compound  space group  system  functional  remark  result  experimental value
Mg3Hf2O7  Cmc21  +1.5% biaxial strain in the (001) plane  PBEsol  -  m_e* 0.40 m0  -
KLaTi2O6  Amm2  +1% biaxial strain in the (001) plane  PW91  -  volume 12.4 Å³/atom  -
Ge3Si3N8  C2  -  HSE06@PBE  -  calculated E_g (direct) 4.455 eV  -
Zr2N2S  P63/mmc  +1.5% uniaxial strain along [1-100]  r2SCAN  -  hole effective mass (harmonic mean over directions) 0.485 m0; strain energy 1.928 meV per atom; uniaxial stress (tension positive) 2.835 GPa  -
Sn2TaS6  P-3m1, trigonal  -  PET-OMAD-S (machine-learned potential)  doubtful: it includes the strain energy of another functional's geometry  formation enthalpy -0.62 eV per atom  -
HfTiGe2  Pmma  -  PET-MAD-S 1.6 (machine-learned potential)  -  formation enthalpy -0.44 eV per atom  -
Sn2CuO3  P4/nmm  -  r2SCAN+rVV10  -  average DOS within approximately ±0.4 eV of the Fermi level 0.196 states/eV per atom  -
Sn2Cs2Br3I3  Pmmm, orthorhombic  biaxially strained by -1.5% in the (001) plane  PBE  -  average of the two in-plane principal stresses (tension taken as positive) -0.748 GPa  -
Ag5NiSn2  Pm  +0.5% biaxial strain in the (100) plane  PBEsol  -  average DOS within approximately ±0.2 eV of the Fermi level 0.381 states/eV per atom; strain energy 0.325 meV per atom; average of the two in-plane principal stresses (tension taken as positive) 0.624 GPa  -
PtIrS2Te2  Cm, monoclinic  biaxially strained by -0.75% in the (001) plane  LDA  -  volume 19.6 Å³/atom  -
M'-type TaYO4  -  -  PBE0  -  calculated E_g (direct) 6.816 eV  TaYO4 (C2/c): band gap 5.0 eV (transmittance)
K2CdZnAs2  P-6m2  -  WC  doubtful: the cell is unstable against strain in DFT  stiffness matrix element C44 15.47 GPa; Hill-averaged Poisson ratio 0.282; longitudinal wave speed c_L in a polycrystal 3.577 km s⁻¹; polycrystalline transverse sound velocity 1.972 km s⁻¹; θ_D^el 216.2 K  -